Calculated properties

hybrid DFT (HSE06) run on trigonal hafnium niobium aluminum carbide (Hf₃NbAl₂C₂) in P3m1, (112̄0)-oriented surface, 4.8 Å thick layer (remark: doubtful: it includes the strain energy of another functional's geometry) finished: E_surf = 2.54 J m-2
r2SCAN+D3(BJ) run on Sc6AlN7 in C2/m finished: reciprocal of the direction-averaged inverse hole effective mass = 0.375 m_0
r2SCAN+D3(BJ) run on Ga4Se3S in Pmn21, neutral Ga vacancy (site 4 of 4), 32-atom cell finished: mean outward NN displacement Δr around the defect = -0.423 Å, largest host-atom relaxation distance = 0.985 Å
DFT (r2SCAN) run on Pt₂Al intermetallic, (100)-cut slab, approximately 11 Å thick, with Ir on the outermost Pt sites finished: electronic density of states near the Fermi level (within about 0.2 eV) = 0.508 states/eV per atom
DFT (PBEsol) run on tetragonal BaScSn intermetallic in P4/nmm, (100)-oriented surface, 7.4 Å thick layer finished: electron work function = 3.10 eV
DFT (PBEsol) run on tetragonal Hf₂ZrIr₉ intermetallic in P4/mmm, Pd substitutional on Ir (Pd_Ir) (site 3 of 4), x_Pd = 2.78% finished: electronic density of states near the Fermi level (within about 0.4 eV) = 0.718 states/eV per atom
DFT (r2SCAN) run on orthorhombic SrPdAuGa₂ intermetallic in Cmme, neutral Au-on-Ga antisite (Au_Ga) (4-fold site), 30 atoms per supercell, pure elements as reference finished: formation enthalpy = 0.22 eV
vdW-DF3-opt2 run on orthorhombic Li₄OBrCl in Cmcm finished: volume per atom = 14.0 A^3/atom
PET-OMat-S (machine-learned potential) run on cubic Ba₂Sr₆Au intermetallic in Fm3̄m, (111)-oriented surface, 21.1 Å thick layer finished: E_surf = 0.19 J m-2
N12 run on ordered Sn₀.₅Ge₀.₅Bi₂Te₄, Pb substitutional on Bi (Pb_Bi) (site 2 of 2) in a sheet, 1 of 8 replaced finished: computed widest DOS gap near the Fermi level EF = 0.613 eV, computed highest occupied to lowest unoccupied eigenvalue gap = 0.000 eV
r2SCAN+D3(BJ) run on β-ZnC₂O₄, Ga substitutional on Zn (Ga_Zn), 1 of 6 replaced finished: total magnetic moment per cell = 1 μB, largest local magnetic moment (spin contribution) = 0.069 μB
PET-OMat-S (machine-learned potential) run on tetragonal Sc₃VRu₄ intermetallic in P4/mmm finished: Hill-averaged shear modulus GH = 66.32 GPa, E_VRH = 174.4 GPa, elastic stiffness constant C11 = 290.1 GPa, elastic stiffness constant C12 = 95.71 GPa, elastic stiffness constant C13 = 97.78 GPa, elastic stiffness constant C33 = 251.1 GPa
rev-vdW-DF2 run on monoclinic Bi₄Sb₂SeTe₈ in Cm, two-dimensional structure, 2L (remark: doubtful) finished: ionization potential = 5.29 eV
HSE06+D3(BJ) run on ZrSSe in P2/m, neutral Zr vacancy (next to 2 S and 4 Se), 24-atom cell finished: computed widest DOS gap near the Fermi level EF = 1.164 eV, computed highest occupied to lowest unoccupied eigenvalue gap = 1.164 eV; vs measured: undoped ZrSSe (alloy, P-3m1): band gap = 1.32 eV (optical absorption)
optB88-vdW run on monoclinic In₂AlSc₂Y₃N₈ in P2/m (remark: doubtful: it includes the strain energy of another functional's geometry) finished: ΔEf = -1.51 eV per atom
DFT (r2SCAN) run on tetragonal Pt₃Au intermetallic in P4/mmm, (110)-oriented surface, 5.9 Å thick layer finished: electronic density of states near the Fermi level (within about 0.2 eV) = 1.321 states/eV per atom